sX-LDA gives rhombohedral TiSiC2 (R3m) (+0.5% uniaxial strain along [0001]) a theoretical band gap of 1.77 eV. PBEsol predicts that Eu2Cu2SiGe (P-6m2) (on the lattice of Ca2Cu2SiGe) has a mean distance to the nearest neighbour of 2.611 Å and a mean distance from the Eu site to its 12 nearest neighbours of 3.111 Å. HSE06 predicts that orthorhombic Al3BP4 (Pmm2) has a volume of 18.1 Å³ per atom. PET-OMat-S (machine-learned potential) gives tetragonal Al2InP3 (I-4m2) (+2% uniaxial strain along [001]) an energy relative to the unstrained cell of 2.064 meV/atom and a uniaxial stress, positive in tension of 1.522 GPa. r2SCAN gives GaAl2NAs2 (Cm) a volume of 18.8 Å³ per atom. HSE06 gives CsCl-type iron monoaluminide a density of states within about 0.2 eV of the Fermi level of 0.789 states/eV per atom, a spin polarisation near the Fermi level of -82.33 % and a largest spin moment on one atom of 0.915 μB. As measured, it has an ordered moment of 0 μB (for Fe). r2SCAN gives Na5LiTePo2 (Imm2) (remark: doubtful) a hole mass (harmonic mean over directions) of 0.580 m_e. PBEsol gives K4Pt2SeS3 (C2) a volume of 24.3 Å³ per atom. PBEsol gives trigonal In5AlAs3Bi3 (P3m1) an elastic constant C44 of 15.91 GPa, a Poisson's ratio (Hill average) of 0.329, a longitudinal speed of sound in a polycrystal of 3.275 km/s, a transverse speed of sound in a polycrystal of 1.652 km/s and an elastic Debye temperature of 173.9 K. PBEsol gives orthorhombic Cd3Mg2Se2Te3 (Imm2) (remark: doubtful) a mean electronic relative permittivity of 7.029 and a long-wavelength refractive index (mean over directions) of 2.651. PET-MAD-S 1.6 (machine-learned potential) gives orthorhombic CuGe2Bi3 (Imm2) a shear modulus (Hill average) of 15.40 GPa, a Young's modulus (Hill average) of 41.55 GPa, a Poisson's ratio (Hill average) of 0.349, a longitudinal speed of sound in a polycrystal of 2.993 km/s, a transverse speed of sound in a polycrystal of 1.441 km/s and an elastic Debye temperature of 153.2 K. PBEsol gives orthorhombic Sc4As3Te (Cmmm) a resistivity at 300 K of 18.3 μΩ cm. PBEsol gives orthorhombic Al5Ru (Pmmm) a lowest optical phonon at the zone centre (negative if imaginary) of 131.5 cm⁻¹. HSEsol predicts that trigonal Pt2Se3Te (P3m1) has a density of states within about 0.2 eV of the Fermi level of 0.193 states/eV per atom. PBEsol gives CaNi2B2 (C2/c) a volume of 11.9 Å³ per atom. PBEsol predicts that trigonal RhCsKRbH6 (P3m1) has a volume of 22.3 Å³ per atom.